* hexagonal Ti₅Ge₃ (P6₃/mcm, no. 193): MACE-MPA-0 (a learned potential that was trained on PBE), at its own relaxed structure and not DFT's E_f -0.7 eV per atom [lab value: formation enthalpy -558.4 kJ/mol, or -0.7234 eV/atom (powder, 298 K, Knudsen effusion mass spectrometry)]
* fergusonite SmNbO₄: r²SCAN+D4 E_f -3.5 eV per atom
* alpha-MoO3 (Pnma): revTPSS (remark: it relaxed far from the starting structure) E_f -1.8 eV per atom [lab value: formation enthalpy -745 kJ/mol, or -1.93 eV/atom (orthorhombic, 298 K)]
* monoclinic NdPO₄ (P2₁/c, no. 14): vdW-DF-cx E_f -3.1 eV per atom [lab value: formation enthalpy -1965 kJ/mol (monazite, powder, 298.15 K, high temperature drop solution calorimetry)]
* 1T-TiS₂ (P3̄m1, no. 164): MS2 E_f -1.4 eV per atom [lab value: formation enthalpy -407.1 kJ/mol (298 K)]
* Heusler Ni₂ZrAl: PBE0 E_f -0.6 eV per atom
* orthorhombic Mn₃B₄ (Immm, no. 71): GGA-PBEsol E_f -0.4 eV per atom [lab value: formation enthalpy -0.35 eV/atom (orthorhombic, 298 K)]
* ZnAl₂O₄ spinel (Fd3̄m, no. 227): optB86b-vdW E_f -2.8 eV per atom [lab value: formation enthalpy -2071.1 kJ/mol (cubic, 298 K)]
* RhSi (P21/c): BEEF-vdW, with its ensemble's spread E_f -0.8 eV per atom [lab value: RhSi (P213): formation enthalpy -122.17 kJ/mol]
* columbite CaNb₂O₆: r²SCAN E_f -3.1 eV per atom [lab value: formation enthalpy -2664 kJ/mol (powder, 298.15 K)]
* infinite-layer LaNiO₂: BEEF-vdW E_f -2.2 eV per atom
* RbTbSe2 (R-3m): GGA-PBEsol E_f -1.7 eV per atom
* YAB (YAl₃(BO₃)₄): HSE E_f -3.0 eV per atom
* tetragonal Sm₂Ti₂O₅S₂ (I4/mmm, no. 139): revPBE+D3 E_f -2.9 eV per atom
* monoclinic Li₂ZnSnSe₄ (Pc, no. 7): MS2 E_f -0.8 eV per atom
* Cr3B4 (Immm): BEEF-vdW E_f -0.4 eV per atom [lab value: formation enthalpy -281.2 kJ/mol (orthorhombic, 298 K)]
* orthorhombic KGaSnSe₄ (I222, no. 23): MS2 E_f -0.7 eV per atom
* orthorhombic perovskite NdGaO₃: vdW-DF2 E_f -2.8 eV per atom
* alpha-As₂Te₃: r²SCAN0 E_f 0.0 eV per atom [lab value: formation enthalpy -9 kcal/mol, or -0.078 eV/atom (298 K)]
* LuAu2 (I4/mmm): vdW-DF2 E_f -0.9 eV per atom
* orthorhombic LaAl (Cmcm, no. 63): SCAN E_f -0.5 eV per atom
* monoclinic Tl₂SnS₃ (C2/m, no. 12): HSE E_f -0.4 eV per atom
* tetragonal CsAg₅Te₃ (P4₂/mnm, no. 136): revPBE+D3 E_f -0.2 eV per atom
* monoclinic SrMgF₄ (P2₁, no. 4): HSE E_f -3.9 eV per atom
* Ga4SnSe7 (Pc): r²SCAN, corrected for spin-orbit coupling E_f -0.7 eV per atom
* CrB-type NbB (Cmcm): RPBE E_f -0.8 eV per atom
* Cu3Au-type PtCu₃: BLYP E_f -0.2 eV per atom [lab value: formation enthalpy -43.2 kJ/mol]
* Li2ZnGe (F-43m): BLYP E_f -0.3 eV per atom
* triclinic KSbSe₂ (P1̄, no. 2): GGA-PBE E_f -0.7 eV per atom
* hexagonal BaMnO₃ (P6₃mc, no. 186): HSE E_f -2.3 eV per atom
* rhombohedral perovskite LaAlO₃: optB88-vdW E_f -3.6 eV per atom [lab value: formation enthalpy -1801.6 kJ/mol (perovskite, 298 K)]
* BaMnF4 (Cmc21): BLYP E_f -3.3 eV per atom